Calculated properties

Within GAM, tetragonal Ir1 W1 in P4/mmm, tetragonal is found to have a mean atomic volume of 14.9 Å³/atom. Measurements on Ir1 W1 (Pmma) find a volume of 14.78 Å³/atom (diffraction).

Within TASK, trigonal Cr1 F6 Mg1 Rb1 in P312, trigonal is found to have a maximum atom-resolved spin moment of 3.014 μB.

The (100) surface of orthorhombic Au2 Cs1 K2 in Cmc2_1, orthorhombic (10.3 Å film) was studied in HSE12s (remark: doubtful: it includes the strain energy of another functional's geometry), where its surface energy equals 0.17 J m⁻².

Within HSE06 hybrid DFT, a neutral Ge vacancy (site 1 of 2) in trigonal Ge1 Si3 in P31m, trigonal (72-atom cell) (remark: doubtful) is found to have a calculated maximum gap around the Fermi energy of 0.365 eV and a total magnetization of the cell of 0.000 μB.

The (110) surface of cubic V3 W1 in Fm-3m, cubic (8.5 Å film) was studied in PET-OMat-S (machine-learned potential), where its surface energy equals 2.55 J m⁻².

A neutral Y vacancy (next to 3 As, 1 P and 2 Se) in Y8As4PSe3 in R-3m (32-atom cell, from the pure elements) was studied in DFT-LDA (remark: doubtful: it includes the strain energy of another functional's geometry), where its E_form equals 4.03 eV.

Within DFT (PBEsol), monoclinic Cu2 In2 Sn1 in C2/c, monoclinic is found to have an elastic Debye temperature θ_D of 232.3 K.

A Re atom occupying a Ru lattice site in B2 RuAl in Pm-3m, cubic (1 in 16) was studied in HSE06 hybrid DFT, where its substitution energy equals 1.36 eV.